{"compound": "bismuth oxyselenide", "space_group": "I4/mmm", "system": "shear strain of +3% between the [001] and [110] directions", "method": "PET-MAD-S 1.6 (machine-learned potential)", "remark": "without LO-TO splitting", "highest zone-center phonon frequency [cm-1]": 428}
{"compound": "vanadium nitride", "space_group": "I4₁md", "method": "PET-OMAD-S (machine-learned potential)", "remark": "without LO-TO splitting", "highest zone-center phonon frequency [cm-1]": 646}
{"compound": "ZnMg₃S₃Se", "space_group": "R3m", "system": "(112̄0)-plane biaxial strain: +1.5%, cell clamped out of plane", "method": "r2SCAN", "remark": "without LO-TO splitting", "highest zone-center phonon frequency [cm-1]": 384}
{"compound": "KDyTe₂", "space_group": "R3̄m", "method": "PBEsol", "remark": "without LO-TO splitting", "highest zone-center phonon frequency [cm-1]": 137}
{"compound": "Hf₂W₃CN₄", "space_group": "P3m1", "method": "PBEsol", "remark": "without LO-TO splitting", "highest zone-center phonon frequency [cm-1]": 696}
{"compound": "Pt₅Ag", "space_group": "P4/mmm", "method": "r2SCAN", "remark": "without LO-TO splitting", "highest zone-center phonon frequency [cm-1]": 185}
{"compound": "Cu₄As", "space_group": "I4/m", "method": "PBEsol", "remark": "without LO-TO splitting", "highest zone-center phonon frequency [cm-1]": 210}
{"compound": "rock salt lead telluride", "space_group": "Fm3̄m", "system": "+2.25% strain along [110], no Poisson relaxation", "method": "PBEsol", "remark": "without LO-TO splitting", "highest zone-center phonon frequency [cm-1]": 44, "experiment": "unstrained PbTe (rocksalt, Fm-3m): highest zone-centre phonon = 25.81 cm⁻¹ (single crystal, 100 K, inelastic neutron scattering)"}
{"compound": "La₂AsS", "space_group": "P4/mmm", "method": "HSE06", "remark": "without LO-TO splitting", "highest zone-center phonon frequency [cm-1]": 224}
{"compound": "ordered Si₀.₅Sn₀.₅", "space_group": "P3m1", "method": "HSE06", "remark": "without LO-TO splitting", "highest zone-center phonon frequency [cm-1]": 358}
{"compound": "Ta₂Tl", "space_group": "I4/mmm", "method": "MACE-MPA-0 (machine-learned potential)", "remark": "without LO-TO splitting", "highest zone-center phonon frequency [cm-1]": 86}
{"compound": "YGaO3", "space_group": "R-3c", "method": "HISS", "remark": "without LO-TO splitting", "highest zone-center phonon frequency [cm-1]": 771}